How well do first-principles methods describe L12 Pt3Pb?

Lattice constant a
- calculated, r2SCAN: 4.093 Å
- calculated, PBE: 4.129 Å
- calculated, PBEsol: 4.068 Å
- expt.: 4.05 Å (AuCu3 I type (L1_2))
- expt.: 4.04 Å (L1_2 (AuCu3 type))
- expt.: 4.058 Å (L1_2)

Volume
- calculated, r2SCAN: 17.15 Å³/atom
- calculated, EAM (force field): 18.78 Å³/atom
- calculated, r2SCANh: 16.98 Å³/atom
- calculated, HSE06: 16.95 Å³/atom
- calculated, HISS: 16.77 Å³/atom
- calculated, PBE: 17.61 Å³/atom
- calculated, PW91: 17.87 Å³/atom
- calculated, SCAN: 16.68 Å³/atom
- calculated, CHGNet 0.3.0 (machine-learned potential): 17.65 Å³/atom
- calculated, WC: 16.96 Å³/atom
- calculated, r2SCAN+rVV10: 16.91 Å³/atom
- calculated, MS-B86bl: 16.83 Å³/atom
- calculated, LDA: 16.48 Å³/atom
- calculated, PBEsol: 16.83 Å³/atom
- expt.: 16.71 Å³/atom (diffraction)